DFT results

DFT-LDA gives a (110) slab of TiTaNbC₃ (I4mm, tetragonal) (6.7 Å film) a calculated band gap of 0.0 eV.
SevenNet-0+D3(BJ) (machine-learned potential) gives Y₂InCu₃O₆ (C2/m, monoclinic) a transverse speed of sound in a polycrystal of 1.829 km/s and an elastic Debye temperature of 251.3 K.
SevenNet-l3i5 (machine-learned potential) predicts that Bi₄P₄TeS₅ (P2/m, monoclinic) (remark: doubtful: it relaxed to a cell whose proportions differ from the given one's by over 8%) has a shear modulus (Hill average) of 6.35 GPa, a Young's modulus (Hill average) of 16.70 GPa and a highest zone-centre vibration of the computed cell of 516.7 cm⁻¹.
r2SCAN meta-GGA gives a (112̄0) slab of In₂NP (P3m1, trigonal) (7.8 Å film) an electron affinity of 4.5 eV.
PBE+D3(BJ) predicts that a (010) slab of GaAl₂PAs₂ (Imm2, orthorhombic) (12.0 Å film) has an electron affinity of 4.2 eV.
DFT (PBEsol) gives a neutral Au-on-Na antisite defect in Na₄MgAu (I422, tetragonal) (24-atom cell, from the pure elements) a formation energy of -0.5 eV.
r2SCAN+D4 gives a (110) slab of elemental selenium (Pbam, orthorhombic) (10.9 Å film) (remark: doubtful: it includes the strain energy of another functional's geometry) a surface energy of 0.1 J/m². When Se (P3121) is measured, the mean surface energy is 0.291 J/m² (sessile drop).
r2SCAN meta-GGA gives a (101̄0) slab of lanthanum yttriate (R32, rhombohedral) (3.5 Å film) a surface energy of 0.8 J/m².
DFT (PBEsol) gives SnSi₂ (I4̄m2, tetragonal) a calculated band gap of 0.2 eV.
DFT (PBEsol) gives NaLaZnCd₃P₄ (Pm, monoclinic) a density of 5.295 g/cm³, a mean distance to the nearest neighbour of 2.619 Å, a lattice constant a of 7.008 Å, a lattice constant b of 4.206 Å, a lattice constant c of 7.325 Å and a β of the conventional cell of 90.37 °.
DFT (PBEsol) gives Li₂La₂Si₃ (Cmcm, orthorhombic) a volume of 20 Å³ per atom.
DFT (PBEsol) gives La₂Pd₂Pt₂Ga₃Al₃ (P3̄m1, trigonal) a formation energy of -0.9 eV per atom.
DFT (PBEsol) predicts that a (0001) slab of iron sesquioxide (R3̄c, rhombohedral) (8.8 Å film) has a work function of 3.8 eV. Experimentally, Fe2O3 (α, R-3c) has a work function of 5.4 eV (single crystal, (0001) face, polished and annealed).
DFT-LDA gives a two-dimensional structure of WMoO₆ (Amm2, orthorhombic) (1 layer) (remark: doubtful) an ionization energy of 8.3 eV.
DFT-LDA gives a (112̄0) slab of Hg₂STe (R3m, rhombohedral) (4.4 Å film) an electron affinity of 4.0 eV.
DFT (PBEsol) gives α-HAlO₂ a formation energy of -2.4 eV per atom. In the lab, it shows a formation enthalpy of -1003 kJ/mol (powder, calorimetry of the decomposition).
r2SCAN meta-GGA predicts that RuIrW₂O₁₀ (Cm, monoclinic) has a calculated band gap of 0.0 eV.
DFT (PBEsol) predicts that a (100) slab of NaCuSe (P4/nmm, tetragonal) (8.1 Å film) has an ionization energy of 3.4 eV.
DFT-LDA gives the (100) surface of V2RuCoGe2 (Pmn21) (5.7 Å film) (remark: doubtful: it includes the strain energy of another functional's geometry) a surface energy of 2.3 J/m².
DFT (PBE) gives a (110) slab of RbNaHI (P4mm, tetragonal) (9.2 Å film) a distance between the film's outermost nuclei of 6.654 Å and a shortest distance between two atoms of 2.128 Å.
DFT-LDA predicts that a sheet of ZrPt2Se3Te3 (Cm) (2 layers) (remark: doubtful) has an ionization energy of 4.7 eV.
vdW-DF2 gives the (11-20) surface of CdMnTe2 (R3m) (9.2 Å film) (remark: not the ground state) an electron affinity of 4.4 eV.
DFT (PBEsol) gives GeSnSiN4 (Pm) a density of 5.033 g/cm³, a mean distance to the nearest neighbour of 1.815 Å, a lattice constant a of 8.129 Å, a lattice constant b of 3.120 Å, a lattice constant c of 8.196 Å and a β of the conventional cell of 119.0 °.
DFT (PBEsol) gives the (100) surface of LiBeAs (P4/nmm) (5.6 Å film) an electron affinity of 3.8 eV.
SCAN gives a (112̄0) slab of MgCdSSe (P3m1, trigonal) (8.4 Å film) an ionization energy of 6.3 eV.
DFT (PBEsol) gives a neutral Al-site vacancy in rhombohedral BiAlO₃ (R3c, rhombohedral) (40-atom cell) a mean outward shift of the defect site's first shell of neighbours of 0.176 Å and a largest shift of a host atom of 0.411 Å.
SevenNet-0 (machine-learned potential) predicts that F incorporated on the O sublattice in lead(II) metasilicate (Pm3̄m, cubic) (1 in 24) has a substitution energy of -0.5 eV.
DFT (PBE) predicts that a (010) slab of tantalum(V) oxide (Cmmm, orthorhombic) (19.5 Å film) has an electron affinity of 4.6 eV. In the lab, Ta2O5 (phase not stated) shows an electron affinity of 3.3 eV.
optB88-vdW gives Mo₃ReS₈ (Pmm2, orthorhombic) (remark: doubtful: the average over energy may be far from the value at the Fermi level itself, and can even change the other way) a density of states within about 0.4 eV of the Fermi level of 0.241 states/eV per atom.
optB86b-vdW gives a two-dimensional structure of 4H-stannic sulfide (P6₃mc, hexagonal) (2 layers) an ionization energy of 6.9 eV. Experiment gives SnS2 (P-3m1) an ionisation energy of 6.44 eV (single crystal, 300 K, slight surface contamination, possible band bending, XPS).
DFT-LDA gives a two-dimensional structure of Ta₃VSe₈ (C2/m, monoclinic) (2 layers) a density of states within about 0.2 eV of the Fermi level of 0.408 states/eV per atom.
MACE-MPA-0 (machine-learned potential) gives the (010) surface of Y2ScNbO7 (Cm) (14.4 Å film) a surface energy of 1.3 J/m².